Calculations on C8H6S2 [P21/c] (+0.75% uniaxial strain along [001]) with SCC-DFTB+LJ (tight binding) yield a calculated Eg of 2.68 eV.
With r2SCAN, we obtain for rhombohedral ordered CdS₀.₅Se₀.₅ [R-3m, rhombohedral] an a-axis lattice constant of 3.943 angstrom, a lattice parameter c of 19.32 angstrom, a density ρ of 6.433 g/cm³, a mean NN distance of 2.772 angstrom, a distance from selenium to the closest atom in its first coordination shell of 2.822 angstrom and a distance from Se to its farthest first-shell neighbor of 2.822 angstrom.
Calculations on CaF2 [P63/mmc] (at 8 GPa) with PBEsol yield a V/N of 10.9 Å³ per atom. Experimentally, CaF2 (Fm-3m) at ambient pressure has a volume of 13.50 Å³/atom (100 K, diffraction).
Calculations on GeBi2 [Pbam] with SevenNet-0+D3(BJ) (machine-learned potential) yield a V/N of 31.1 Å³ per atom.
Calculations on NbW3Ni4Ge4 [Pm] (-0.75% biaxial strain in the (001) plane) with r2SCAN yield an a-axis lattice constant of 6.200 angstrom, a b-axis lattice constant of 3.601 angstrom, a lattice parameter c of 7.251 angstrom, a density ρ of 12.00 g/cm³, a mean NN distance of 2.422 angstrom and a distance from nickel to the closest atom in its first coordination shell of 2.307 angstrom.
Calculations on monoclinic CsK₂TlCl₄ [P2/m, monoclinic] (+1.5% biaxial strain in the (010) plane, other dimensions held) with PBEsol0 yield an energy at which optical absorption first reaches 10 per micrometre of 5.962 eV, a reflectivity R(λ = 589 nm) of 6.006 %, a real part of the complex refractive index at 589 nm of 1.649, an extinction coefficient at 589 nm of 0.000, a real part of the complex refractive index at 193 nm of 2.246 and an extinction coefficient at 193 nm of 0.403.
With PET-OMat-S (machine-learned potential), we obtain for monoclinic MoPt₂Se₆ [C2/m, monoclinic] (remark: doubtful: it includes the strain energy of another functional's geometry) a ΔHf of -0.30 eV atom⁻¹.
With LDA, we obtain for orthorhombic CaAu₅Si₂ [Immm, orthorhombic] a ΔHf of -0.37 eV atom⁻¹.